At the r2SCAN meta-GGA level, AlV2B6 [No. 191] shows a highest vibration at Γ, without the longitudinal shift of 964 cm⁻¹, a lowest optical vibration of 279 cm⁻¹ and a root-mean-square frequency of the vibrations of 594 cm⁻¹.
At the r2SCAN+rVV10 level, In2Pd2Ba [No. 11] shows a highest vibration at Γ, without the longitudinal shift of 172 cm⁻¹, a lowest optical vibration of 39 cm⁻¹ and a frequency of Ba in step with its own copies of 82.4 cm⁻¹.
At the r2SCAN+rVV10 level, PbLi2GeS4 [No. 121] shows a highest vibration at Γ, without the longitudinal shift of 394 cm⁻¹, a frequency of the strongest infrared line of 385 cm⁻¹, a share of the strongest infrared line in the strength of all of 51 %, a strength of the strongest infrared line of 1966 km/mol per formula unit and a strength per volume of all the infrared lines of 23.37 km/mol per Å³.
At the r2SCAN meta-GGA level, CoTe [No. 194] shows a highest vibration at Γ, without the longitudinal shift of 189 cm⁻¹, a lowest optical vibration of 124 cm⁻¹ and a root-mean-square frequency of the vibrations of 131.9 cm⁻¹.
At the r2SCAN meta-GGA level, KClO4 [No. 62] shows a highest vibration at Γ, without the longitudinal shift of 1194 cm⁻¹, a share of the strongest infrared line between 770 and 1250 cm⁻¹ in the strength of all of 30 %, a strength of the strongest infrared line between 770 and 1250 cm⁻¹ of 630 km/mol per formula unit, a strength per volume of all the infrared lines between 770 and 1250 cm⁻¹ of 20.03 km/mol per Å³ and a strongest infrared line between 770 and 1250 cm⁻¹ of 1077 cm⁻¹.
According to r2SCAN+U, Ni2TeO3Cl2 [No. 11] has a highest vibration at Γ, without the longitudinal shift of 793 cm⁻¹, a share of the strongest infrared line in the strength of all of 23 %, a strength of the strongest infrared line of 815 km/mol per formula unit and a strength per volume of all the infrared lines of 27.12 km/mol per Å³.
At the r2SCAN meta-GGA level, scheelite VDyO4 shows a highest vibration at Γ, without the longitudinal shift of 850 cm⁻¹, a scattering efficiency of the strongest Raman line between 120 and 400 cm⁻¹ of 312.0 10⁻⁹ per cm and steradian, a share of the strongest Raman line between 120 and 400 cm⁻¹ in the spectrum's area of 18 % and a scattering efficiency of all the Raman lines between 120 and 400 cm⁻¹, longitudinal ones aside of 832.0 10⁻⁹ per cm and steradian. When it is measured, the highest zone-centre phonon is 825 cm⁻¹ (Raman).
At the r2SCAN meta-GGA level, monoclinic Lu2O3 [C2/m] shows a highest vibration at Γ, without the longitudinal shift of 641 cm⁻¹, a strongest Raman line between 120 and 400 cm⁻¹ of 294 cm⁻¹, a scattering efficiency of the strongest Raman line between 120 and 400 cm⁻¹ of 30.5 10⁻⁹ per cm and steradian, a share of the strongest Raman line between 120 and 400 cm⁻¹ in the spectrum's area of 12 % and a scattering efficiency of all the Raman lines between 120 and 400 cm⁻¹, longitudinal ones aside of 64.9 10⁻⁹ per cm and steradian. Experimentally, Lu2O3 (Ia-3) has a highest zone-centre phonon of 612 cm⁻¹ (Raman).
At the r2SCAN meta-GGA level, monoclinic ScOF [P21/c] shows a highest vibration at Γ, without the longitudinal shift of 677 cm⁻¹, a strongest Raman line between 120 and 400 cm⁻¹ of 359 cm⁻¹, a scattering efficiency of the strongest Raman line between 120 and 400 cm⁻¹ of 61.3 10⁻⁹ per cm and steradian, a share of the strongest Raman line between 120 and 400 cm⁻¹ in the spectrum's area of 21 % and a scattering efficiency of all the Raman lines between 120 and 400 cm⁻¹, longitudinal ones aside of 172.4 10⁻⁹ per cm and steradian.
At the r2SCAN+U level, Cu3Ca2O5 [No. 65] shows a highest vibration at Γ, without the longitudinal shift of 647 cm⁻¹, a share of the strongest infrared line in the strength of all of 18 %, a strength of the strongest infrared line of 1099 km/mol per formula unit, a strength per volume of all the infrared lines of 50.85 km/mol per Å³ and a frequency of the strongest infrared line of 583 cm⁻¹.
According to r2SCAN+U, V2Mg2CuO8 [No. 14] has a highest vibration at Γ, without the longitudinal shift of 933 cm⁻¹, a share of the strongest infrared line in the strength of all of 20 %, a strength of the strongest infrared line of 2047 km/mol per formula unit and a strength per volume of all the infrared lines of 72.76 km/mol per Å³.
At the r2SCAN+U+rVV10 level, Fe2CaCl8 [No. 15] shows a highest vibration at Γ, without the longitudinal shift of 421 cm⁻¹, a share of the strongest infrared line in the strength of all of 16 %, a strength of the strongest infrared line of 269 km/mol per formula unit, a strength per volume of all the infrared lines of 5.46 km/mol per Å³ and a frequency of the strongest infrared line of 365 cm⁻¹.
According to r2SCAN meta-GGA, AuLi3O3 [No. 136] has a highest vibration at Γ, without the longitudinal shift of 651 cm⁻¹, a scattering efficiency of the strongest Raman line between 700 and 1400 cm⁻¹ of 0.0 10⁻⁹ per cm and steradian and a scattering efficiency of all the Raman lines between 700 and 1400 cm⁻¹, longitudinal ones aside of 0.0 10⁻⁹ per cm and steradian.
At the r2SCAN+rVV10 level, RbDy2Cl7 [Pnma] shows a highest vibration at Γ, without the longitudinal shift of 280 cm⁻¹, a strongest Raman line between 120 and 400 cm⁻¹ of 269 cm⁻¹, a scattering efficiency of the strongest Raman line between 120 and 400 cm⁻¹ of 59.2 10⁻⁹ per cm and steradian, a share of the strongest Raman line between 120 and 400 cm⁻¹ in the spectrum's area of 35 % and a scattering efficiency of all the Raman lines between 120 and 400 cm⁻¹, longitudinal ones aside of 155.8 10⁻⁹ per cm and steradian.
At the r2SCAN+U level, α-V2Cu3O8 shows a highest vibration at Γ, without the longitudinal shift of 916 cm⁻¹, a share of the strongest infrared line in the strength of all of 31 %, a strength of the strongest infrared line of 3302 km/mol per formula unit, a strength per volume of all the infrared lines of 69.20 km/mol per Å³ and a frequency of the strongest infrared line of 722 cm⁻¹.
At the r2SCAN meta-GGA level, Be13Zr [No. 226] shows a highest vibration at Γ, without the longitudinal shift of 756 cm⁻¹, a lowest optical vibration of 172 cm⁻¹ and a root-mean-square frequency of the vibrations of 535 cm⁻¹.
According to r2SCAN meta-GGA, AlW2B2 [No. 127] has a highest vibration at Γ, without the longitudinal shift of 705 cm⁻¹, a lowest optical vibration of 158 cm⁻¹ and a root-mean-square frequency of the vibrations of 406 cm⁻¹.
According to r2SCAN+rVV10, Cd(C6H6PO2)Cl·H2O [No. 15] has a highest vibration at Γ, without the longitudinal shift of 3596 cm⁻¹, a strongest Raman line between 120 and 400 cm⁻¹ of 125 cm⁻¹, a scattering efficiency of the strongest Raman line between 120 and 400 cm⁻¹ of 132.5 10⁻⁹ per cm and steradian, a share of the strongest Raman line between 120 and 400 cm⁻¹ in the spectrum's area of 15 % and a scattering efficiency of all the Raman lines between 120 and 400 cm⁻¹, longitudinal ones aside of 342.0 10⁻⁹ per cm and steradian.
According to r2SCAN+D4, TeF4 [P212121] has a highest vibration at Γ, without the longitudinal shift of 674 cm⁻¹, a frequency of the strongest Raman line of 641 cm⁻¹ and a share of the strongest Raman line in the spectrum's area of 30 %.
At the r2SCAN meta-GGA level, Sn2Al2SrLi2 [No. 166] shows a highest vibration at Γ, without the longitudinal shift of 348 cm⁻¹, a lowest optical vibration of 79 cm⁻¹ and a frequency of Sr in step with its own copies of 92.2 cm⁻¹.
At the r2SCAN meta-GGA level, CaCu5Ga7 [Imm2] shows a highest vibration at Γ, without the longitudinal shift of 249 cm⁻¹, a lowest optical vibration of 66 cm⁻¹ and a frequency of Ca in step with its own copies of 201.8 cm⁻¹.
At the r2SCAN meta-GGA level, monoclinic wolframite NbScO4 shows a highest vibration at Γ, without the longitudinal shift of 821 cm⁻¹, a strongest Raman line between 120 and 400 cm⁻¹ of 361 cm⁻¹, a scattering efficiency of the strongest Raman line between 120 and 400 cm⁻¹ of 189.6 10⁻⁹ per cm and steradian, a share of the strongest Raman line between 120 and 400 cm⁻¹ in the spectrum's area of 11 % and a scattering efficiency of all the Raman lines between 120 and 400 cm⁻¹, longitudinal ones aside of 680.9 10⁻⁹ per cm and steradian.
According to rev-vdW-DF2, HoSeF [No. 62] has a highest vibration at Γ, without the longitudinal shift of 466 cm⁻¹.
At the r2SCAN meta-GGA level, Pt5Ca [No. 191] shows a highest vibration at Γ, without the longitudinal shift of 230 cm⁻¹, a lowest optical vibration of 52 cm⁻¹ and a frequency of Ca in step with its own copies of 138.8 cm⁻¹.